Simulation summary

Formula	Symmetry	Method	Remark	Volume [Å³ per atom]	experiment
Co₅Mn	P4/mmm	SevenNet-0 (machine-learned potential)	-	11	-
AlInSe2	Cm	MACE-MPA-0+D3(BJ) (machine-learned potential)	-	28	-
CeP₂	P2₁/c	PBEsol	-	20	-
NbO₃Rb	R3m	r2SCAN	-	14	NbO3Rb (P-1): volume = 17.27 Å³/atom (diffraction)
LaNi₂O₅Y	Pm	r2SCAN+rVV10	-	12	-
AsGeRu₂Sr	I4mm	r2SCAN	-	19	-
Cr2Pd6Ni	Fmmm	PBEsol	not the ground state	14	-
C₃Hf₂Ta₂	C2/m	r2SCAN	-	13	-
Al₂PbS₄	P4/nbm	PET-MAD-S 1.6 (machine-learned potential)	-	23	-
ZnSe	Pmmn	PBEsol	-	24	ZnSe (F-43m): volume = 22.55 Å³/atom (diffraction)
Al₂C₂MoNb₃	P3m1	PET-OMat-S (machine-learned potential)	-	14	-
Bi₂KO₄Rb	C2	r2SCAN	-	20	-
C₃Hf₂V₂	C2/m	PBEsol	-	12	-
Cd₃S₂Te₃Zn₂	Imm2	HSE06	-	29	-
AsGe₂Mg₂Sb₃	C2	PBEsol	-	29	-
InPSZn	R3m	HSE06	-	23	-